DFT results

compound	symmetry	method	volume [Å^3/atom]	lab value
Ag2HgSeI2	Cmc21	r2SCAN	33.1	-
V8Mo3WNi4	No. 139	PBEsol	12.9	-
Ba2NiPd3P8	P-4m2	PET-OMat-S (machine-learned potential)	19.6	-
V4N	No. 221	r2SCAN	11.9	-
Cu2InGaSe4	No. 82	MS2	24.7	-
Mn5FeCo6	No. 65	r2SCAN	11.5	-
Sn2SiGeO8	No. 119	r2SCAN	11.0	-
AcCuOS	No. 129	HSE06	18.2	-
ZrTaN3	No. 62	PET-MAD-S 1.6 (machine-learned potential)	10.7	-
K2LiSb	No. 63	HSE06	35.7	-
NbRhAl2	No. 123	r2SCAN+D3(BJ)-ATM	14.8	-
Ir8Pt	No. 12	HSE06	14.1	-
BaCa4Te5	No. 12	HSE06	34.6	-
Ta6AuSb	No. 115	HSE06	18.0	-
ScZr4N4	No. 87	PBEsol	13.1	-
Sc2Hf2PdPt11	No. 139	MACE-MPA-0 (machine-learned potential)	16.3	-
PdAg3	No. 194	EAM (force field)	16.5	-
Hf2CuNi5	Pmm2	PBEsol	12.7	-
Mg4Sn3	Immm	MACE-MPA-0 (machine-learned potential)	23.8	-
BeHg3TeS3	No. 160	r2SCAN	24.8	-
VRuRh4	No. 10	r2SCAN	13.5	-
Y3AgZn2	No. 123	PBEsol	22.1	-
Sc2Cu4AlGa5	No. 65	r2SCAN+SOC	15.3	-
MgTl2SiTe3Se	No. 8	AM05	30.5	-
In2Al6As6BiSb	No. 8	PET-MAD-S 1.6+D3(BJ) (machine-learned potential)	25.8	-
Ca2PtCuAl4	No. 6	HSE06	19.6	-
NiVO4	C2/m	r2SCAN	10.9	-
Au3In3S3Te2Se	No. 8	PBEsol	27.6	-
CdZnGe2As4	No. 82	PBEsol	23.7	-
copper monoxide	No. 87	r2SCAN	11.3	CuO (C2/c): volume = 9.85 Å³/atom (diffraction)
LiCr2IO6	R3	PBEsol	10.6	-
Hf4Zr2AlAs2	No. 38	HSE06	19.8	-